Simulation summary

Sn3S5Se [P3m1] / PBEsol+D3(BJ) / calculated Eg (direct) 1.118 eV
BiTaC2 [R3m] / PBE+D3(BJ) / calculated Eg (direct) 1.190 eV
AlGaIn2S6 [P-6m2, #187] / HSE06@PBE / calculated Eg (direct) 1.206 eV
4H-ZnS [P63mc] / DFT (r2SCAN) / calculated Eg (direct) 2.773 eV [experimental value: band gap = 3.85 eV (4H)]
Ge5SiP6 [Cm, #8], [100] axis strained uniaxially by +1.2% / PBE0@PBE / calculated Eg (direct) 1.518 eV
Li16Sb2N8O [R-3], at 6 GPa / PBE0@PBE / calculated Eg (direct) 4.583 eV
GaSc2YN4 [P4mm, #99], lattice fixed to that of YSc2InN4 / DFT-PBEsol / calculated Eg (direct) 0.381 eV
Ge3N2O3 [Cmc21, #36] / HSE06@PBE / calculated Eg (direct) 2.739 eV
alpha-cesium fluorosulfinate, (001) plane strained biaxially by -1% / WC / calculated Eg (direct) 4.663 eV
InAl3N4 [I4/mmm, #139], [001] axis strained uniaxially by +1.2% / DFT (LDA) / calculated Eg (direct) 3.104 eV
M'-YTaO4 [P2/c] / DFT-PBEsol / calculated Eg (direct) 4.379 eV [experimental value: YTaO4 (C2/c): optical gap = 5.0 eV (single crystal, absorption edge from Tauc plots of polarized transmittance)]
Al2YbLaO6 [P-3m1, #164] / hybrid DFT (HSE06) (remark: 4f levels left out) / calculated Eg (direct) 5.481 eV
Al8P3As5 [R3m, #160], (0001) plane strained biaxially by +2% / DFT-PBEsol / calculated Eg (direct) 1.681 eV
TiSiC2 [P63mc, #186] / SCAN / calculated Eg (direct) 1.200 eV
LiNb2AgO6 [R32] / DFT-PBE / calculated Eg (direct) 1.391 eV
tetragonal lead(II) titanate, (001) plane strained biaxially by +2% / GW (G0W0 from PBE) / calculated Eg (direct) 3.521 eV
AlSbO4 (aluminium antimonate) [P3221, #154] / hybrid DFT (HSE06) / calculated Eg (direct) 4.492 eV
InKClBr [P4mm, #99] / HSE06@PBE / calculated Eg (direct) 3.671 eV
Hf2SrBaO6 [P4/mmm, #123], [010] axis strained uniaxially by +2% / GW (G0W0 from PBE) / calculated Eg (direct) 5.289 eV
Pb2O3 [P21/c], +3.6% uniaxial strain along [100] / DFT-PBE / calculated Eg (direct) 1.232 eV
AlGaN2 [P3m1, #156], [0001] axis strained uniaxially by +1% / PBE+D3(BJ) / calculated Eg (direct) 2.784 eV
BaTiO3 [C2221], +0.5% uniaxial strain along [001] / DFT-PBE / calculated Eg (direct) 2.198 eV [experimental value: unstrained BaTiO3 (tetragonal, P4mm): smallest direct gap = 3.05 eV (single crystal, 298 K, from k^2 extrapolation, optical absorption edge)]
YAl3B2N6 [Cm] / PBE0@PBE / calculated Eg (direct) 3.025 eV
SnSi3O8 [C2/m, #12] / WC / calculated Eg (direct) 3.022 eV
AlBN2 [Pmmn], at 6 GPa / HSEsol / calculated Eg (direct) 5.064 eV
ScYAl2N4 [Pm] / hybrid DFT (HSE06) / calculated Eg (direct) 3.820 eV
TiSSe, 2D slab / DFT-PBE / calculated Eg (direct) 0.836 eV
NaSbSSe [R3m] / HSE06@PBE / calculated Eg (direct) 1.669 eV
TiHfPb2O6 [P4/mmm, #123], 4 GPa / hybrid DFT (HSE06) / calculated Eg (direct) 2.827 eV
HfSiC2 [P3m1, #156] / DFT (LDA) / calculated Eg (direct) 1.164 eV
KLaHf2O6 [Amm2] / hybrid DFT (HSE06) / calculated Eg (direct) 5.435 eV
MgZrO3 (magnesium zirconium trioxide) [Amm2, #38] / GW (G0W0 from PBE) / calculated Eg (direct) 3.677 eV